First-principles data

At the r2SCAN+rVV10 level, Sr2MgP2 (Ibam) shows an average volume per atom of 26 A^3/atom.
According to r2SCAN, Zn3NbN4 (P-43m) has an E_form of -0.3 eV per atom.
According to r2SCAN+D4, 2H-molybdenum diselenide has a m*_DOS,e of 3.56 mₑ, a minimum energy separation to the next conduction band for states near the CBM of 0.00 eV, an electron effective mass in the lightest direction of 0.62 mₑ, an electron effective mass in the heaviest direction of 1.26 mₑ, a CB to CB+1 separation ΔE at the CBM k-point of 0.69 eV and a hole density-of-states effective mass of 0.91 mₑ. In the lab, MoSe2 (1H monolayer, P63/mmc) shows an electron mass of 0.8 m_e (monolayer, temperature dependence of Shubnikov-de Haas oscillation amplitude).
According to DD-r2SCANH, CaMgSi2P4 (I-4) has a computed electronic band gap of 2.1 eV.
According to r2SCAN, Th3Si4H2 (P-62m) has a computed electronic band gap of 0.0 eV.
According to r2SCAN, YBiO2Cl2 (P4/nmm) has an ε_∞ of 4.87.
At the r2SCAN+U level, LaCoO3 (lanthanum cobaltite) (R-3c) shows an average volume per atom of 11 A^3/atom. Measurements on LaCoO3 (Pm-3m) find a volume of 11.15 Å³/atom (diffraction).
According to r2SCAN, LuSc2Ru (I-42m) has an E_form of -0.4 eV per atom.
According to derived from a calculation of masses (PBEsol's bands fitted to HSE06's, without spin-orbit coupling), TlI-type tin monosulfide has a HSE06-calculated limited DOS effective mass of electrons of 0.37 mₑ.
According to PBEsol, ScCuZnAl (F-43m) has a line resistivity at 8 nm linewidth and 300 K (square cross-section) of 18.5 micro-ohm cm.
At the r2SCAN, of the electrons alone level, Na2(NO2)(NO3) (P1) shows a refr. index of 1.451 and a birefringence of 0.186.
At the DD-r2SCANH with spin-orbit coupling level, SrCaSeS3 (C2) shows a computed electronic band gap of 2.4 eV.
According to HSE06, Tl2CdSe2 (I-42d) has a computed smallest direct gap of 1.37 eV.
At the time-dependent r2SCAN level, cubic cesium germanium chloride (Pm-3m) shows a TDDFT principal electron energy-loss peak position of 21.3 eV.
According to phonons alone in r2SCAN, at 300 K, SrH (strontium monohydride) (P4/nmm) has an electronic mean free path ℓ at T = 300 K calculated with r²SCAN of 19.8 nm.
At the r2SCAN level, Li2SiAs2 (P-4m2) shows a density ρ of 3.47 g/cc and a cohesive energy of the solid of 3.06 eV per atom.
At the r2SCAN level, Ba2SnS3F2 (Pnma) shows an average volume per atom of 24 A^3/atom. Experiment gives it a volume of 23.65 Å³/atom (diffraction).
According to HSE06, AlBN2 (Pmc21) has a magnetic moment of 0.0 μB per atom.
At the r2SCAN level, Be2Sb2O5 (C2/c) (remark: without LO-TO splitting) shows a highest-frequency Γ mode without LO–TO splitting of 950 cm-1.
According to r2SCAN, SrPtHg8 (P4/mmm) has a fraction of incident solar radiation absorbed by a flat surface of 34 %, a plasmonic FOM (−Re ε/Im ε) at 633 nm of 0.79, an optical reflectivity at a wavelength of 633 nm of 67 % and a visible light transmission (VLT) at 10 nm film thickness of 32 %.
According to PBE, KTe3 (Cmcm) (wavelength: 633, thickness: 10) has a minimum plasma frequency over polarization directions of 0.10 eV, a spectral width of the transparent region above the lowest plasmon frequency of 0.15 eV, an optical reflectivity at a wavelength of 633 nm of 69 %, a plasmonic FOM (−Re ε/Im ε) at 633 nm of 12.35, a L* of 86 and an a* of 0.00.
According to r2SCAN+rVV10, Sr4Sb2O (I4mm) has an ε_s of 25.
According to HSE06, CdSc2Se4 (Fd-3m) has a computed electronic band gap of 1.4 eV.
According to Boltzmann equation in r2SCAN+rVV10, Sr3In2P4 (Pnnm) has a direction-averaged lattice contribution to the thermal conductivity at 300 K from Boltzmann transport theory at the r2SCAN level of 2.92 W/m-K, a lowest directional κ_L at 300 K (r2SCAN, phonon BTE) of 2.04 W/m-K and a ratio of maximum to minimum directional lattice thermal conductivity at 300 K from the Boltzmann transport equation with the r2SCAN functional of 2.28.